First-principles data

BaYZr2O5N (P1) was studied in r²SCAN, where its ρ equals 5.85 g cm⁻³, its energy relative to competing phases equals 104 meV atom⁻¹ and its E_coh equals 6.93 eV per atom.
Within r2SCAN+rVV10, SnZr2O5 (Pnma, no. 62) is found to have a net magnetization of 0.00 μB per atom.
Within DFT (r2SCAN), Sn3Ni2O8 (R-3m, no. 166) (start: r²SCAN) is found to have an energy gap E_g of the r²SCAN calculation used as input to G₀W₀ of 2.59 eV.
Within r²SCAN, ZnLu2O4 (Pmc21, no. 26) is found to have an atomic volume of 13.4 Å3/atom.
N3S3Cl3 (P21/m) (scheme: MBD, parts: molecules) was studied in HSE06 without dispersion (on r2SCAN+D3's structures), where its lattice energy E_latt at the HSE06 level with no dispersion term equals -3.5 kJ/mol.
Within r2SCAN+rVV10, the (10-14) InZnSbTe surface (R3m, no. 160) is found to have a surface energy per unit area of 0.59 J m-2.
SnPtIrSiSb (Pnma, no. 62) was studied in r2SCAN+rVV10, where its formation enthalpy equals -0.42 eV per atom.
Au2PbO5 (C2/c, no. 15) was studied in r2SCAN+rVV10, where its net magnetization equals 0.00 μB per atom.
Be4Si2BPN8 (P1, no. 1) was studied in r²SCAN, where its shear modulus equals 208 GPa and its Young's modulus (Y) equals 490 GPa.
MgCuO2 (I41/amd, no. 141) was studied in r²SCAN, where its net magnetization equals 0.00 μB per atom.
Within r2SCAN+rVV10, ScSiBi4 (C2/m, no. 12) is found to have a net magnetization of 0.00 μB per atom.
AuSr3PO2 (P63/mmc, no. 194) was studied in r²SCAN, where its atomic volume equals 20.2 Å3/atom.
SnBaSb2S6 (P-31c, no. 163) was studied in r²SCAN, where its calculated energy band gap equals 1.27 eV.
Within r²SCAN, the (100) surface of CdTeO2F2 (I41md) is found to have a surface energy per unit area of 0.28 J m-2.
Mn3SrS4 (P2/c, no. 13) was studied in r²SCAN, where its atomic volume equals 23.8 Å3/atom.
HfInZnN3 (P21, no. 4) was studied in r2SCAN+rVV10, where its ρ equals 7.93 g cm⁻³, its energy relative to competing phases equals 68 meV atom⁻¹ and its E_coh equals 5.04 eV per atom.
CaBa2C6O6N6 (R-3, no. 148) was studied in r²SCAN, where its atomic volume equals 12.4 Å3/atom. Experimentally, it has a volume of 12.32 Å³/atom (153 K, diffraction).
Within r²SCAN, IrSc2SrO6 (P63/m, no. 176) (remark: the magnetic order is undecided) is found to have a maximum atomic magnetic moment μ_max of 0.47 Bohr magnetons, a saturation magnetization of 0.00 T and a ferromagnetic stabilization energy relative to the lowest competing magnetic order of -2 meV per magnetic atom.
Mo3Si (I4/mcm) was studied in r²SCAN, where its ρ equals 8.75 g cm⁻³, its E_coh equals 5.43 eV per atom and its DOS(E_F) equals 0.668 per eV per atom. Measurements on Mo3Si (cubic, Pm-3n) find a density of 8.97 g/cm³ (theoretical density).
Within r2SCAN+D4, the (0001) Bi2GeTe4 surface (R-3m, no. 166) is found to have a surface energy per unit area of 0.12 J m-2.
The (110) surface of Mn3CuPo4 (I-42m) (no spin) was studied in r²SCAN, where its surface energy per unit area equals 0.32 J m-2.
Al6Rh4MnLi (P-3m1, no. 164) (double counting: fixed, bands: pbesol, kelvin: 600) was studied in PBEsol+DMFT at 600 K with a fixed double counting, paramagnetic, where its gap in the paramagnetic DMFT spectral function equals 0.0 eV, its largest screened local moment along one axis from paramagnetic DMFT equals 2.66 Bohr magnetons and its maximum instantaneous local moment along a single axis (DMFT) equals 2.99 Bohr magnetons.
GaScSb2 (Pmm2, no. 25) was studied in r2SCAN+rVV10, where its formation enthalpy equals -0.45 eV per atom.
Within r2SCAN+rVV10, RuBi2 (Pnnm) is found to have an atomic volume of 23.7 Å3/atom.
Ga4Fe4MnCd3S16 (P1, no. 1) was studied in r²SCAN (remark: the magnetic order is undecided), where its net magnetization equals 0.18 μB per atom.
BaFeTe3 (P21/c) was studied in r²SCAN, where its atomic volume equals 33.0 Å3/atom.
Ba4Ni2ScRuO12 (R3m) was studied in r2SCAN+U, where its atomic volume equals 13.4 Å3/atom.
Within r²SCAN, Ir2FeB (P-6m2, no. 187) is found to have an atomic volume of 12.1 Å3/atom.
Ti4FeCoPd3Sn4 (P42mc) (double counting: fixed, bands: r2scan, kelvin: 600) was studied in r2SCAN+DMFT at 600 K with a fixed double counting, where its magnetic-ion PDOS normalized to the total DOS at the poorer DMFT gap edge (0 when the gap is absent or determined by a wide band) equals 0.00 %.
Within r2SCAN+U, V2SiO6 (C2, no. 5) is found to have a formation enthalpy of -2.62 eV per atom.
Within r2SCAN+U, Mo5Cr2LuO12 (P1, no. 1) is found to have a shear modulus of 73 GPa and a Young's modulus (Y) of 194 GPa.
NiCo5 (P-3m1, no. 164) was studied in r²SCAN, where its shear modulus equals 74 GPa and its Young's modulus (Y) equals 199 GPa.